DFT results

Cs4CdAsP (R3m), (11-20) surface, 9.3 Å film by r²SCAN => electron affinity (EA) 1.8 eV
ZrO₂ (zirconium dioxide) (Pnma, #62), Pd incorporated on the Zr sublattice, 1 of 8 replaced by GGA-PBE => a 6.328 Å, b 3.993 Å, length of lattice vector c 9.821 Å, average distance from the dopant site to its 5 nearest neighbors 1.982 Å, relative change in volume per atom -3.883 %
BaSr₃Sn₄O₁₂ (P4̄2m, #111) by MACE-MPA-0 (machine-learned potential) => ω_max(Γ) of the simulation cell 708.1 cm^-1
In₃AlP₃As (P3m1, #156), Si incorporated on the P sublattice (next to 1 Al and 3 In), 16.7% Si doping by LDA (remark: doubtful) => total spin moment per cell 0.098 μ_B, maximum spin magnetic moment on a single atom 0.031 μ_B
hexagonal rhenium diboride, neutral missing B atom, 54-atom host supercell, Re-rich regime by GGA-PBEsol => defect formation enthalpy ΔH_f 2.6 eV
V₃B₄(100) slab (Immm, #71), slab thickness = 5.9 Å by r²SCAN => workfunction 4.6 eV
TaC (tantalum monocarbide), slab model of the (001) surface, ca. 11 Å thick by revPBE => workfunction 3.5 eV
CuPt-ordered In₀.₅Ga₀.₅As(112̄0) slab (R3m, #160), slab thickness = 8.4 Å by TPSS (remark: doubtful: it includes the strain energy of another functional's geometry) => specific surface energy 0.4 J/m^2
D022 NbGa₃(100) slab, slab thickness = 5.7 Å by WC => D(E) averaged from about 0.2 eV below to about 0.2 eV above E_F 0.741 states/eV per atom
Be₄ReGa (F4̄3m, #216), neutral missing Ga atom, 24 atoms per supercell by GGA-PBEsol => average outward breathing displacement of the defect's nearest neighbours -0.005 Å, displacement d_max of the most displaced host atom 0.115 Å
In2Bi (P63/mmc), neutral Bi vacancy, 36-atom cell, In-rich by RPBE (remark: doubtful: it includes the strain energy of another functional's geometry) => defect formation enthalpy ΔH_f 0.2 eV
CsPbBr₂Cl (P4/mmm, #123) by PW91 => conduction-band effective mass 0.23 m_0
rutile tungsten dioxide (P4₂/mnm, #136) by GGA-PBEsol => D(E) averaged from about 0.2 eV below to about 0.2 eV above E_F 0.260 states/eV per atom
MoSi₃C₄ (P3m1, #156) by PET-MAD-S 1.6 (machine-learned potential) => enthalpy of formation 0.0 eV/atom
ordered Mg₀.₅Cd₀.₅S, slab model of the (112̄0) surface, approximately 8 Å thick, {110} in cubic notation, with selenium replacing the outermost sulfur by r²SCAN => calculated lowest direct bandgap 2.550 eV
In (indium) (P6₃/mmc, #194), (101̄0) surface, slab thickness = 8.6 Å by GGA-PBEsol => average nearest-neighbour interatomic distance 3.272 Å, film thickness measured between the outermost atomic centers 7.452 Å, closest atom–atom distance 3.266 Å
3R-indium monoselenide, isolated sheet, 2-layer by LDA => electron affinity (EA) 4.8 eV [lab value: InSe (layered, R3m): electron affinity 4.45 eV (few layers)]
Mg3ZnO4 (Amm2) by PBEsol+D3 (remark: doubtful: it includes the strain energy of another functional's geometry) => enthalpy of mixing ΔH_mix from the P42/mnm end members ZnO and MgO -4.147 meV atom⁻¹
MgSiO₃ (magnesium metasilicate) (C2/m, #12), (100) surface, slab thickness = 10.4 Å by PBE+D3(BJ) => ionization potential (IP) 6.5 eV
Ti₂CSn MAX phase (P6₃/mmc, #194), neutral missing Ti atom, vs. pure elements, 32 atoms/cell by MACE-MPA-0 (machine-learned potential) => defect formation enthalpy ΔH_f 4.0 eV
Nb₂CN(100) slab (C2/m, #12), slab thickness = 13.4 Å by RPBE => D(E) averaged from about 0.2 eV below to about 0.2 eV above E_F 0.374 states/eV per atom
IrCo₂Ni(100) slab (P2₁/m, #11), slab thickness = 15.4 Å by GGA-PBE => D(E) averaged from about 0.2 eV below to about 0.2 eV above E_F 1.252 states/eV per atom, spin polarization around the Fermi energy -40.73 %, maximum spin magnetic moment on a single atom 2.026 μ_B
YScInN₃ (P3m1, #156), Sr incorporated on the Y sublattice, 1 of 4 replaced by GGA-PBE (remark: doubtful) => total spin moment per cell 0.000 μ_B, maximum spin magnetic moment on a single atom 0.000 μ_B
VOF (vanadium(III) oxyfluoride) (Pmmn, #59) by LDA => maximum spin magnetic moment on a single atom 2.085 μ_B